| crystal | space group | theory | remark | highest phonon wavenumber at q = 0 (without LO–TO splitting) [cm⁻¹] | measured |
|---|---|---|---|---|---|
| delafossite LuAgO2 | - | r2SCAN | without LO-TO splitting | 622 | - |
| BeAsP | P21, #4 | HSE06 | without LO-TO splitting | 629 | - |
| neodymium tantalate (NdTaO4) | Cmc21, #36 | r2SCAN | without LO-TO splitting | 830 | - |
| Sr4As2O | I4/mmm | PBEsol | without LO-TO splitting | 353 | - |
| PbZrS3 | Pnma, #62 | r2SCAN | without LO-TO splitting | 399 | - |
| CuGaI4 | I-4, #82 | r2SCAN+rVV10 | without LO-TO splitting | 213 | - |
| CsRb2LuF6 | Pc, #7 | r2SCAN | without LO-TO splitting | 477 | - |
| Ti2O3S | C2, #5 | r2SCAN | without LO-TO splitting | 1027 | - |
| SrLa2O4 | Pnma, #62 | r2SCAN | without LO-TO splitting | 559 | - |
| Rb2TiO3 | Cmcm | r2SCAN | without LO-TO splitting | 795 | - |
| fluorite-type MgF2 | Fm-3m | HSE06 | without LO-TO splitting | 401 | MgF2 (P42/mnm): highest zone-centre phonon 515 cm⁻¹ (polarized Raman scattering at room temperature) |
| Th2(CN2)N2 | P-3m1, #164 | r2SCAN | without LO-TO splitting | 2072 | - |
| LiTlAl2Te4 | I422, #97 | r2SCAN+rVV10 | without LO-TO splitting | 343 | - |
| Th(SO4)2 | P4/nnc, #126 | r2SCAN | without LO-TO splitting | 1266 | - |
| Hg2Sb3Br | C2/c, #15 | r2SCAN+rVV10 | without LO-TO splitting | 185 | - |
| Li4WO5 | P-1 | HSE06 | without LO-TO splitting | 862 | - |